First-principles data

r2SCAN run on In₄SiO₈ (C2/m), under an applied pressure of 3 GPa finished: average volume per atom = 12.5 Å³ per atom
MACE-MPA-0 (machine-learned potential) run on MgCu₂SiSe₄ (P-3m1) finished: elastic stiffness c44 = 4.99 GPa
PET-MAD-S 1.6+D3(BJ) (machine-learned potential) run on Ru4GeSi3 (R3) (remark: without LO-TO splitting) finished: highest Γ-point phonon frequency = 408 1/cm
LAK run on VWTiC₂ (R3m), +3.6% (0001) biaxial strain, out-of-plane dimension fixed finished: average DOS within approximately ±0.2 eV of the Fermi level = 0.385 states/eV per atom
LDA run on WMoS3Se (P3m1) finished: average volume per atom = 17.6 Å³ per atom
MACE-MPA-0 (machine-learned potential) run on Fe3IrNi2B6 (Amm2) finished: B_0 = 257 GPa
PBE run on Lu₂Si₃N₄O₃ (P-42₁m) finished: reciprocal of the direction-averaged inverse hole effective mass = 1.573 mₑ, isotropic shear modulus μ (Hill approximation) = 89.93 GPa, Hill Young's modulus E_H = 226.4 GPa, elastic stiffness c11 = 294.4 GPa, elastic stiffness c12 = 122.7 GPa
PBE run on ordered InSb₀.₅As₀.₅ (P-4m2), +1.5% axial strain in the [001] direction (remark: without LO-TO splitting) finished: highest Γ-point phonon frequency = 192 1/cm
GLLB-SC run on GeSe (germanium selenide), 2D sheet finished: theoretical energy band gap = 1.88 eV
HSE06 run on InScYN₃ (P3m1), -3% axial strain in the [0001] direction finished: theoretical energy band gap = 2.25 eV
PBEsol run on SnPtAu₂ (Fm-3m) finished: ΔH_f = -0.03 eV per atom
PET-OMAD-S (machine-learned potential) run on wurtzite silicon carbide finished: average volume per atom = 10.4 Å³ per atom; vs measured: volume = 10.34 Å³/atom (diffraction)
HSE06 run on VLi₂Se₂ (P-4m2), under +6.75% shear between [001] and [100] finished: largest on-site spin moment = 2.605 μB
PBE run on SnZrSr₂O₆ (P4/mmm) finished: ΔH_f = -2.73 eV per atom
r2SCAN run on Rh2O3(II)-type indium oxide, (001)-plane biaxial strain: +1% finished: distance from indium to the furthest atom in its first coordination sphere = 2.324 angstrom, (001) out-of-plane strain = -0.875 %
PET-OMAD-S (machine-learned potential) run on cubic perovskite BiRbO₃, lattice fixed to that of CsBiO₃ (remark: without LO-TO splitting) finished: highest Γ-point phonon frequency = 425 1/cm